Calculated properties

* 4H-Ge, As$_{\mathrm{Ge}}$ defect (site 1 of 2), 1 of 32 replaced: PBE unit-cell parameter a 4.095 angstrom, lattice parameter c 13.32 angstrom, average nearest-neighbor distance at the 4-coordinate dopant site 2.556 angstrom, ΔV/V (per-atom volumes) 0.773 %
* orthorhombic PtSi in Pnma: r2SCAN unit-cell parameter a 5.614 angstrom, lattice parameter b 3.612 angstrom, lattice parameter c 5.948 angstrom [observed: a = 5.577 Å (diffraction, on the paper's own axes)]
* Mg in Fm-3m: r2SCAN unit-cell parameter a 4.483 angstrom
* chalcopyrite MgSiAs$_2$ in I$\bar{4}$2d, S$_{\mathrm{As}}$ defect, 1 of 16 replaced: r2SCAN unit-cell parameter a 5.877 angstrom, lattice parameter c 10.78 angstrom, average nearest-neighbor distance at the 4-coordinate dopant site 2.477 angstrom, ΔV/V (per-atom volumes) -0.437 %
* ordered Ge$_{0.25}$Si$_{0.75}$ in Fmm2: PBEsol unit-cell parameter a 3.884 angstrom, lattice parameter b 9.452 angstrom, lattice parameter c 9.566 angstrom, density 2.967 g/cc, average nearest-neighbor distance ⟨d$_{NN}$⟩ 2.365 angstrom, shortest distance between non-H atoms 2.350 angstrom
* Pb3GeSi3C5 in P3m1: PBE unit-cell parameter a 3.562 angstrom, lattice parameter c 17.84 angstrom
* wurtzite CdTe in P63mc: PBE unit-cell parameter a 4.675 angstrom, lattice parameter c 7.665 angstrom [observed: a = 4.57, c = 7.47 Å (wurtzite, 298 K)]
* Mo$_4$Ti$_3$ in C2/m: PBE unit-cell parameter a 18.23 angstrom, lattice parameter b 4.362 angstrom, lattice parameter c 2.812 angstrom, density 7.857 g/cc, average nearest-neighbor distance ⟨d$_{NN}$⟩ 2.658 angstrom, cell angle beta (conventional cell) 94.31 °
* GeSb$_2$STe$_3$ in R3m, Ga$_{\mathrm{Ge}}$ defect, 1 of 4 replaced: r2SCAN+rVV10 unit-cell parameter a 4.144 angstrom, lattice parameter c 40.81 angstrom, average nearest-neighbor distance at the 3-coordinate dopant site 2.762 angstrom, ΔV/V (per-atom volumes) -0.842 %
* Sc2InN3 in C2/m: PBEsol unit-cell parameter a 16.60 angstrom, lattice parameter b 3.212 angstrom, lattice parameter c 5.560 angstrom
* ordered Cd$_{0.75}$Zn$_{0.25}$Te$_{0.5}$Se$_{0.5}$ in Cmm2, As$_{\mathrm{Se}}$ defect, dopant: As, 25%: LDA unit-cell parameter a 8.601 angstrom, lattice parameter b 8.696 angstrom, lattice parameter c 6.077 angstrom, average nearest-neighbor distance at the 4-coordinate dopant site 2.516 angstrom, ΔV/V (per-atom volumes) -0.613 %
* body-centered cubic Mo: PBE unit-cell parameter a 3.163 angstrom, density 10.07 g/cc, average nearest-neighbor distance ⟨d$_{NN}$⟩ 2.739 angstrom, average distance from Mo to its 8 nearest neighbors 2.739 angstrom [observed: a = 3.147 Å (bcc, polycrystal, foil, (211) peak, X-ray diffraction), density = 10.22 g/cm³ (bcc, 293 K)]